Computed values

HgZnSSe in P3m1, (11-20) surface, 8.0 Å film | HSE06 | CBM depth below vacuum: 4.0 eV
wurtzite SiC (10-10) surface, d_slab = 10.7 Å, hydrogen termination | PBE0@PBE | CBM depth below vacuum: 1.6 eV
thortveitite (Sc2Si2O7) in C2/m, No. 12, (110) slab, thickness t = 15.2 Å | HSE06 | CBM depth below vacuum: 2.2 eV
AlKF4 (100) surface in I-4m2, No. 119, thickness t = 18.3 Å | HSE06@PBE | CBM depth below vacuum: 2.5 eV
SnGe in P-6m2, (0001) surface, 7.0 Å film, hydrogen-capped | PBE | CBM depth below vacuum: 4.4 eV
Ag2ReCl6 in R-3, No. 148, 2D sheet, 2 ML | LDA | CBM depth below vacuum: 5.9 eV
NbTaLi2O6 (11-20) surface in R-3, No. 148, thickness t = 5.2 Å | PBE | CBM depth below vacuum: 3.6 eV
chalcopyrite GaCuSe2 (110) surface in I-42d, No. 122, thickness t = 6.0 Å | rev-vdW-DF2 | CBM depth below vacuum: 4.6 eV [experiment: GaCuSe2 (I-42d): electron affinity 4 eV]
alpha-quartz SiO2 (0001) surface in P3221, No. 154, thickness t = 9.1 Å | PBEsol | CBM depth below vacuum: 4.8 eV [experiment: SiO2 (amorphous): electron affinity 0.9 eV (298 K)]
MoSeTe in P-3m1, No. 164, 2D sheet, 2 ML | PBE+D3(BJ) | CBM depth below vacuum: 4.4 eV
α-quartz BeF2 (0001) surface in P3121, No. 152, thickness t = 8.7 Å | r²SCAN | CBM depth below vacuum: 2.2 eV
BNbO4 (110) surface in I41/amd, No. 141, thickness t = 8.9 Å | PBEsol | CBM depth below vacuum: 5.2 eV
WSeS in C2/m, No. 12, 2D sheet, 2 ML | LDA | CBM depth below vacuum: 4.0 eV
ZnSiP2 (11-20) surface in P3m1, No. 156, thickness t = 3.8 Å | PBE | CBM depth below vacuum: 4.2 eV
Ca2PI (11-20) surface in R-3m, No. 166, thickness t = 8.6 Å | AM05 | CBM depth below vacuum: 1.7 eV
ordered W0.5Mo0.5S2, 2D sheet | PBEsol | CBM depth below vacuum: 4.0 eV
ZrS2 in P63/mmc, sheet, 1 layer | vdW-DF | CBM depth below vacuum: 5.8 eV
Al2MgS4 in R-3m, No. 166, 2D sheet, 1 ML | PBE+D3(BJ) | CBM depth below vacuum: 3.2 eV
lonsdaleite Ge (10-10) surface, d_slab = 10.4 Å, hydrogen termination | PBE | CBM depth below vacuum: 3.1 eV
InBr in Cmcm, sheet, 2 layers | SCAN | CBM depth below vacuum: 2.9 eV
ZrTiO4 in I-4m2, (100) surface, 7.8 Å film | PBEsol | CBM depth below vacuum: 3.9 eV
tetragonal HfO2 (100) surface, thickness t = 7.1 Å | HSE06@PBE | CBM depth below vacuum: 1.5 eV [experiment: HfO2 (phase not stated): electron affinity 2.5 eV]
AlGaNAs (11-20) surface in P3m1, No. 156, thickness t = 7.1 Å | PBEsol | CBM depth below vacuum: 4.5 eV
orthorhombic GeS, 2D sheet, 1 ML | LDA | CBM depth below vacuum: 3.6 eV [experiment: GeS (Pnma): electron affinity 4.11 eV (photoemission ionisation energy minus band gap)]
ordered GaTe0.5Se0.5 in Cm, No. 8, 2D sheet, 2 ML | PBE+D3 (remark: doubtful) | CBM depth below vacuum: 3.9 eV
M'-TaYO4 (010) surface, thickness t = 5.4 Å | PBE | CBM depth below vacuum: 2.8 eV
AgBaAs (11-20) surface in P63/mmc, No. 194, thickness t = 4.5 Å | LDA | CBM depth below vacuum: 2.9 eV
InP, (110)-oriented film, roughly 12 angstroms thick | LDA | CBM depth below vacuum: 4.3 eV
GaSb (110) surface, thickness t = 8.6 Å | LDA | CBM depth below vacuum: 4.1 eV [experiment: electron affinity 4.06 eV (single crystal, (110) face, photoelectric threshold minus gap)]
SnS (010) surface in Pnma, No. 62, thickness t = 6.0 Å | MS2 | CBM depth below vacuum: 4.3 eV [experiment: SnS (Pnma): electron affinity 3.65 eV (single crystal, 300 K, XPS and IPES)]
TiSiO4 (010) surface in Cmmm, No. 65, thickness t = 12.7 Å | LDA | CBM depth below vacuum: 7.2 eV
rocksalt ScN (001) surface in Fm-3m, No. 225, thickness t = 4.5 Å | WC | CBM depth below vacuum: 2.9 eV